At the SOGGA level, Ru₇Mo₃ in P6̄m2 (fixed Ru₇Co₃ cell) shows a N(E) within ~0.2 eV of EF of 0.805 states/eV per atom.
At the GW (G0W0 from r2SCAN) level, MgZrTe2 in P63/mmc shows a calculated direct band gap of 0.676 eV.
At the PBEsol+DMFT level, CoMgIn₃ in Pm3̄m shows a maximum long-time d-shell magnetic moment in the paramagnetic phase of 0.136 μB, a maximum equal-time d-shell moment of 1.332 μB and a mass enhancement m*/m of 1.198.
At the MS1 level, Y₂MgAl in P4/mmm shows a formation energy from the elements of -0.3 eV atom⁻¹.
At the WC level, Zr₄N₃ in R3m (remark: doubtful: the average over energy may be far from the value at the Fermi level itself, and can even change the other way) shows a N(E) within ~0.2 eV of EF of 0.642 states/eV per atom.
At the PET-MAD-S 1.6 (machine-learned potential) level, Sn₃GeTe₄ in R3m shows a volume per atom of 32 Å³/atom.
According to r2SCAN50, Al₃VO₇ in R3m (fixed Ga₃VO₇ cell) has a calculated band-gap energy of 8.3 eV.
At the MACE-MPA-0 (machine-learned potential) level, La₂RhGa₄Ge₂ in I4/mmm shows a lowest optical-branch frequency at the BZ center (negative for an imaginary mode) of 62.74 cm^-1.
At the PBEsol level, FeTlAl in I4mm (fixed FeGeAl cell) shows a N(E) within ~0.2 eV of EF of 0.602 states/eV per atom and a ⟨vF⟩ of 1.753 10⁵ m/s.
At the PBEsol level, W₂Te in C2/m shows a N(E) within ~0.4 eV of EF of 0.557 states/eV per atom.
According to LDA (VWN), AgCu₃Au₃In in P6̄m2 (9 GPa) has a N(E) within ~0.2 eV of EF of 0.233 states/eV per atom.
According to HSE06, CdBe₂ZnS₄ in P3m1 has a volume per atom of 18 Å³/atom.
At the LDA level, As₂OS₂ in C2/m (remark: doubtful) shows a directional harmonic mean hole mass ⟨1/mh*⟩⁻¹ of 0.967 m₀.
According to r²SCAN, ScPd₅Al₄ in P4/mmm has a formation energy from the elements of -0.9 eV atom⁻¹.
At the HSE06 level, Cs₂KSnOF₅ in I4mm (-2.4% strain applied along the [110] axis) shows a calculated band-gap energy of 4.7 eV.
At the PET-OMat-S (machine-learned potential) level, NbV₄Co in F4̄3m shows a lowest optical-branch frequency at the BZ center (negative for an imaginary mode) of 123.0 cm^-1.
According to HSE06, La₂Cu₂O₅ in Pbam ((001) plane strained biaxially by -2.4%) has a volume per atom of 12 Å³/atom. In the lab, unstrained La2Cu2O5 (Pbam) shows a volume of 12.52 Å³/atom (296 K, diffraction).
According to PBEsol, KLaHf₂O₆ in Fm3̄m has a total energy with respect to the Amm2 structure of 98.00 meV per atom.
According to AM05, Ag₂Cu₂Al in Imm2 (-3% strain applied along the [100] axis) has a N(E) within ~0.2 eV of EF of 0.271 states/eV per atom.
According to PBEsol, CdZn₆Se₇ in R3m ((0001) plane strained biaxially by +0.75%) has a volume per atom of 23 Å³/atom.
At the PBEsol level, K₂BaIrO₅ in Immm ((001) plane strained biaxially by +0.5%) shows a N(E) within ~0.2 eV of EF of 0.725 states/eV per atom, a strain energy per atom of 0.435 meV per atom and a ⟨σ∥⟩ (tension positive) of 1.118 GPa.
At the MACE-MPA-0 (machine-learned potential) level, Ba5Sb2OS in P4/mmm (remark: without LO-TO splitting) shows a highest-frequency Γ mode without LO–TO splitting of 243 cm^-1.
According to r²SCAN, PuPt₅ in R3m has a volume per atom of 18 Å³/atom.
At the revTPSS level, Nb in Fd3̄m shows a volume per atom of 18 Å³/atom. Experimentally, Nb (Im-3m) has a volume of 18.07 Å³/atom (diffraction).
At the PBEsol level, Sc4CoAg3 in P4/mmm (+3.6% uniaxial strain along [001], other dimensions held) shows a strain energy per atom of 8.212 meV per atom and a longitudinal stress in uniaxial tension (+) or compression (−) of 4.086 GPa.
According to LDA, Ca₃Ag₃AsP₂ in P6̄ has a lowest optical-branch frequency at the BZ center (negative for an imaginary mode) of 77.81 cm^-1.
At the PBEsol level, Pb3Cd3SSe5 in P3m1 shows a formation energy from the elements of -0.5 eV atom⁻¹.
At the mBEEF level, BaYSe₂H in P4/mmm (fixed BaYSe₂F cell) shows a calculated band-gap energy of 2.3 eV.
At the vdW-DF2 level, CaZrSiGeO₇ in P1 (remark: doubtful: it includes the strain energy of another functional's geometry) shows a formation energy from the elements of -3.0 eV atom⁻¹.
At the LDA level, NiAs-type VS shows a volume per atom of 13 Å³/atom. Experimentally, it has a volume of 14.21 Å³/atom (diffraction).
According to r²SCAN, Lu₄Sc₂CoO₁₂ in P1 has a N(E) within ~0.4 eV of EF of 0.398 states/eV per atom, a spin polarisation of the electronic states near the Fermi level of -48.60 % and a maximum spin magnetic moment on a single atom of 1.615 μB.
At the SevenNet-l3i5 (machine-learned potential) level, BaGa₂Al₂O₇ in R32 shows a volume per atom of 19 Å³/atom.